Computed values

Crystal  Symmetry  Case  experimental value  Method  Result
A15 V3Ga  -  -  Debye temperature 310 K (0 K, calorimetric, argon-quenched from 1250 °C)  r2SCAN0  Debye temperature 494 K
CrC6O6  Pnma  -  a = 11.769, b = 11.092, c = 6.332 Å (diffraction, on the paper's own axes)  HSEsol  lattice constant a 12.322 Å; lattice constant b 11.382 Å; lattice constant c 6.572 Å
double perovskite Sr2CaWO6  P2_1/c  at the r²SCAN equilibrium geometry  band gap 3.51 eV (double perovskite, powder, optical gap quoted from earlier work)  G₀W₀@r2SCAN  calculated least direct gap 5.27 eV
Ba2TbNbO6  I4/m  -  -  revPBE+D3  electronic permittivity 4.82